crystal & symmetry & functional & volume [Å3/atom] & lab value \\
\hline
Hf₂OS & P6₃/mmc, No. 194 & WC & 14.0 & - \\
WPO₄ & Amm2, No. 38 & HSE12s & 15.3 & - \\
BaMgTe₂ & R-3m, No. 166 & PET-MAD-S 1.6 (machine-learned potential) & 33.9 & - \\
ZrSn₃S₇Se & P3m1, No. 156 & LDA & 21.8 & - \\
ZrCoSi₂ & R-3m, No. 166 & MS2 & 14.3 & - \\
Li2ZrGeN2O2 & Pmm2 & r2SCAN & 10.1 & - \\
RuAl & P42/mmc & PET-OMAD-S (machine-learned potential) & 13.9 & RuAl (Pm-3m): volume = 13.39 Å³/atom (diffraction) \\
Sr₂AuSb & Amm2, No. 38 & LDA & 29.7 & - \\